- (100) HfO4Te surface in P2_1/c: r2SCAN+rVV10 semilocal ionisation energy 5.88 eV, semilocal electron affinity 1.81 eV
- AlOCl in Pmmn, (001) surface: r2SCAN+rVV10 semilocal ionisation energy 8.20 eV, semilocal electron affinity 1.39 eV
- (0001) CuSbI surface in P-3m1: r2SCAN+rVV10 semilocal ionisation energy 4.74 eV, semilocal electron affinity 3.57 eV
- (010) CuYPbS3 surface in Pnma, against: CdTe: r2SCAN+rVV10 semilocal ionisation energy 4.78 eV, semilocal electron affinity 2.94 eV
- beta-GaS in P63/mmc, (0001) surface: r2SCAN+rVV10 semilocal ionisation energy 5.85 eV, semilocal electron affinity 4.01 eV [expt.: GaS (P63/mmc): ionisation energy = 6.5 eV (ultraviolet photoemission in ultrahigh vacuum)]
- (110) TiP2S6 surface in Fdd2: r2SCAN+rVV10 semilocal ionisation energy 6.21 eV, semilocal electron affinity 4.68 eV
- (001) Y2O5Se surface in P-1: DFT-r2SCAN semilocal ionisation energy 6.05 eV, semilocal electron affinity 1.57 eV
- (11-20) GaScCO surface in R3m: r2SCAN+rVV10 semilocal ionisation energy 3.74 eV, semilocal electron affinity 2.38 eV